We ran DFT (PBEsol) on the (110) surface of B2 nickel monoaluminide (film thickness 10.1 Å) and found that its workfunction is 4.85 eV. Experiment gives it a work function of 4.81 eV (CsCl structure (B2), (110) face, photoemission low-energy cutoff).
We ran DFT (PBEsol) on neutral antisite silicon on the tungsten sublattice in NbSi₆W₂ [No. 21] (calculated in a cell of 36 atoms) and found that its average nearest-neighbor outward relaxation at the defect site is 0.007 Å and its greatest distance moved by any host atom is 0.213 Å.
When a silicon atom occupying an aluminum lattice site (4-fold site) in MgAl₂O₄ (magnesium aluminum oxide) [No. 160] (1 in every 8 substituted) is calculated with DFT (PBEsol), the a is 5.679 Å, the c-axis length is 14.54 Å, the average bond length at the dopant site (4 nearest neighbors) is 1.934 Å and the relative variation of the volume per atom is 2.290 %.
When ordered Ge₀.₂₅Si₀.₇₅O₂ [No. 71] is calculated with DFT (PBE), the a is 5.497 Å, the b is 6.050 Å, the c-axis length is 6.104 Å, the density ρ is 4.660 g/cm^3, the avg. NN distance rNN is 1.789 Å and the shortest interatomic contact is 1.772 Å.
We ran DFT (PBEsol) on wurtzite magnesia and found that its cell volume per atom is 11.8 A^3/atom. When MgO (Fm-3m) is measured, the volume is 9.33 Å³/atom (298 K, diffraction).
We ran hybrid DFT (HSE06) on the (11-20) surface of 9R-zinc sulphide [No. 160] (film thickness 7.6 Å) and found that its conduction band minimum below the vacuum level is 2.96 eV. Measurements on ZnS (cubic, F-43m) find an electron affinity of 3.9 eV (298 K).
When WMo2VS3O5 [Cm] is calculated with PBE+D3(BJ), the cell volume per atom is 13.8 A^3/atom.
We ran DFT (PBE) on Pd [Fm-3m] (remark: doubtful) and found that its D(E) averaged from about 0.4 eV below to about 0.4 eV above EF is 1.604 states/eV per atom.